Calculated properties

| Crystal | Space group | Case | lab value | Theory | Remark | Result |
|---|---|---|---|---|---|---|
| Ga2InBN4 | Cm | - | - | PBEsol | - | density 6.162 g/cm³; mean nearest-neighbor separation 1.774 Å; lattice parameter a 11.46 Å; unit-cell parameter b 3.106 Å; lattice parameter c 5.415 Å; β (conventional cell) 116.1 deg |
| orthorhombic SnGeO₄ | Pmn2₁, No. 31 | +1.5% uniaxial strain parallel to [100] | - | LDA | - | m_e* 0.20 m_0 |
| rock-salt ScN | Fm-3m | - | - | PBEsol | - | electronic density of states near the Fermi level (within about 0.2 eV) 0.031 states/eV per atom; isotropic shear modulus μ (Hill approximation) 166.3 GPa; Young's modulus E in the Hill approximation 396.4 GPa; elastic stiffness constant C11 429.3 GPa; elastic stiffness constant C12 106.4 GPa; elastic stiffness constant C44 169.7 GPa |
| Ga5As3Sb2 | R3m | -0.5% biaxial strain in the (0001) plane | - | PBE | - | lattice parameter a 4.183 Å; lattice parameter c 51.58 Å; density 5.207 g/cm³; mean nearest-neighbor separation 2.524 Å; min. As–1NN distance 2.484 Å; longest As–neighbour distance in the first coordination sphere 2.540 Å |
| tetragonal TaScCa₂O₆ | P4/mmm, No. 123 | - | - | PBE | - | hole eff. mass (directional harmonic avg.) 1.470 m_0 |
| monoclinic Al₂Ga₃Mn₅ | C2/m, No. 12 | FM | - | r2SCAN | - | magnetization M 1.37 Bohr magnetons per atom |
| orthorhombic Mo₃Nb | Cmmm, No. 65 | - | - | WC | - | electronic density of states near the Fermi level (within about 0.2 eV) 0.509 states/eV per atom; Fermi-surface average of v_F 7.201 10⁵ m/s |
| hexagonal Ir₅La | P6/mmm, No. 191 | - | - | PBEsol | - | electronic density of states near the Fermi level (within about 0.2 eV) 1.292 states/eV per atom |
| Ba2OBr2 | Cmmm | - | - | PBE | - | average volume per atom 31.4 Å³ per atom |
| KLaTi2O6 | P4/mmm | -1.2% biaxial strain in the (001) plane | - | PBEsol | - | lattice parameter a 3.840 Å; lattice parameter c 7.875 Å; density 5.288 g/cm³; mean nearest-neighbor separation 2.083 Å; min. K–1NN distance 2.715 Å; longest K–neighbour distance in the first coordination sphere 2.869 Å |
| monoclinic MoZrHf₂O₈ | P2, No. 3 | - | - | PET-OMat-S (machine-learned potential) | - | K_0 166 GPa |
| cubic Mg | Fm-3m, No. 225 | - | Mg (phase not stated): Debye temperature 400 K (low temperature limit) | PBE | - | Debye temperature from elastic constants 356.5 K |
| cubic SrTiO3 | Pm-3m | +0.8% uniaxial strain along [110] | unstrained SrTiO3 (Pm-3m): smallest direct gap 3.85 eV (spectroscopic ellipsometry at room temperature) | HSE06 | - | theoretical minimum direct band gap 3.573 eV |
| monoclinic TiMgO₃ | C2/c, No. 15 | - | TiMgO3 (R-3): Debye temperature 687 K (from elastic constants, from the density and sound velocities measured by Liebermann); TiMgO3 (ilmenite structure, R-3): longitudinal speed of sound 8.38 km/s (polycrystal), transverse speed of sound 4.49 km/s (polycrystal) | SevenNet-0 (machine-learned potential) | - | isotropic shear modulus μ (Hill approximation) 49.06 GPa; Young's modulus E in the Hill approximation 127.3 GPa; ν_H 0.297; polycrystalline longitudinal sound velocity 7.125 km s⁻¹; aggregate shear-wave velocity V_S 3.825 km s⁻¹; Debye temperature from elastic constants 557.0 K |
| In2ScGa2AlN6 | Cm | +1% uniaxial strain along [001] | - | MACE-MPA-0 (machine-learned potential) | - | total energy per atom referenced to zero strain 0.653 meV/atom; uniaxial tensile stress (negative in compression) 1.586 GPa |
| CrOBr | - | nanosheet | - | PBEsol | - | in-plane ⟨Y_2D⟩ 129.7 N/m; largest local magnetic moment (spin contribution) 2.377 Bohr magnetons |
| tetragonal OsCaS₃ | I4/mcm, No. 140 | - | - | MACE-MPA-0 (machine-learned potential) | without LO-TO splitting | maximum zone-center phonon frequency (no LO-TO splitting) 439 cm^-1 |
| monoclinic Pd₂IrTiSi₄ | Pm, No. 6 | - | - | PBEsol | - | lattice parameter a 5.191 Å; unit-cell parameter b 3.873 Å; lattice parameter c 6.146 Å; density 8.319 g/cm³; mean nearest-neighbor separation 2.461 Å; β (conventional cell) 114.0 deg |
| B2NSb | P-6m2 | - | - | optB88-vdW | - | average volume per atom 16.2 Å³ per atom |
| trigonal ZnCd₂MgS₄ | P3m1, No. 156 | +0.5% (0001) biaxial strain | - | PBEsol | - | average volume per atom 22.9 Å³ per atom |
| GeSb₂SeTe₃ | - | nanosheet, biaxial strain ε_∥ = -1.2% | - | RPBE | doubtful | ionization potential 4.70 eV |
| Bi₂S₃ | - | nanosheet, lattice fixed to that of Bi₂Se₃ | - | PBE | - | hole eff. mass (directional harmonic avg.) 1.385 m_0 |
| GeSn5 | P3m1 | -4.5% uniaxial strain along [0001] | - | PBEsol | - | lattice parameter a 4.578 Å; lattice parameter c 10.61 Å; density 5.745 g/cm³; mean nearest-neighbor separation 2.716 Å; min. Ge–1NN distance 2.615 Å; longest Ge–neighbour distance in the first coordination sphere 2.726 Å |
| Se | C2/m | - | - | PBE+D3(BJ) | doubtful | electronic density of states near the Fermi level (within about 0.2 eV) 0.171 states/eV per atom |
| monoclinic MoW₃Si₈ | C2/m, No. 12 | - | - | PET-OMat-S (machine-learned potential) | - | K_0 212 GPa |
| rhombohedral Al₂LuLaO₆ | R32, No. 155 | - | - | SevenNet-l3i5+D3(BJ) (machine-learned potential) | - | average volume per atom 10.4 Å³ per atom |
| tetragonal MnCuRbS₂ | I-4m2, No. 119 | -0.5% (100) biaxial strain | - | SevenNet-l3i5 (machine-learned potential) | - | total energy per atom referenced to zero strain 0.202 meV/atom; mean biaxial stress (tension positive) -0.298 GPa |
| MgMnF4 | Cmmm | +2% uniaxial strain along [010] | - | LDA (VWN) | - | theoretical band gap E_g 2.03 eV |
| Hf2TiSiO8 | I-4m2 | +1% biaxial strain in the (001) plane | - | LDA | - | average volume per atom 11.3 Å³ per atom |
| monoclinic Co₃TaTi₂ | Cm, No. 8 | - | - | PBEsol | - | lattice parameter a 11.27 Å; unit-cell parameter b 3.626 Å; lattice parameter c 7.715 Å; density 9.557 g/cm³; mean nearest-neighbor separation 2.443 Å; β (conventional cell) 91.16 deg |
| monoclinic Ge₃SiO₈ | C2, No. 5 | +2% uniaxial strain parallel to [100] | - | PBE | - | theoretical minimum direct band gap 3.593 eV |
| rhombohedral PtLi₈O₆ | R-3, No. 148 | at 2.5 GPa | - | LDA | - | theoretical band gap E_g 2.23 eV |